Computed values

[LDA] HfTi2NbN4 (hafnium titanium niobium nitride) (P3m1): atomic volume = 9.9 Å³ per atom
[PET-MAD-S 1.6 (machine-learned potential)] ordered Sc3SiTe1.5Se0.5 (C2): atomic volume = 23.2 Å³ per atom
[HSE06] ZnPt2In intermetallic (Pmm2): atomic volume = 16.1 Å³ per atom
[SevenNet-0 (machine-learned potential)] TiSiO4 (I-4): atomic volume = 20.9 Å³ per atom
[PET-OMAD-S (machine-learned potential)] BiLaO2Br2 (P4mm) (remark: doubtful: it relaxed to a cell whose proportions differ from the given one's by over 8%): atomic volume = 22.5 Å³ per atom
[r²SCAN+rVV10] MnPtO4 (manganese platinum oxide) (P-1): atomic volume = 11.0 Å³ per atom
[PET-OMat-S (machine-learned potential)] SbRh3 (Pm-3m), biaxially strained by -1.2% in the (001) plane: atomic volume = 15.3 Å³ per atom
[PET-MAD-S 1.6 (machine-learned potential)] MgS (magnesium sulfide) (P3m1): atomic volume = 22.7 Å³ per atom; vs experiment: MgS (Fm-3m): volume = 17.61 Å³/atom (diffraction)
[r²SCAN+SOC] Sc3Pd2Ni intermetallic (P4/mmm), uniaxial strain ∥ [110]: -3%: atomic volume = 16.9 Å³ per atom
[r2SCAN] ordered Ga0.5Al0.5BN2 (R3m), biaxially strained by -1% in the (0001) plane: atomic volume = 8.3 Å³ per atom
[MS0] Ta2MoC2Si (I4mm): atomic volume = 13.3 Å³ per atom
[r2SCAN] SnPb2S2Te (P-3m1): atomic volume = 28.4 Å³ per atom
[HSE06] ordered Si0.125Ge0.875 (P-4m2), uniaxial strain ∥ [110]: -3%: atomic volume = 22.2 Å³ per atom
[PBEsol+D3(BJ)] Mg2Zn5S7 (magnesium zinc sulfide) (R3m): atomic volume = 20.0 Å³ per atom
[BEEF-vdW] ordered TiSi0.5Ge0.5 (Pmmm): atomic volume = 15.4 Å³ per atom
[r2SCAN] YPt2Ga3 (P6/mmm): atomic volume = 17.4 Å³ per atom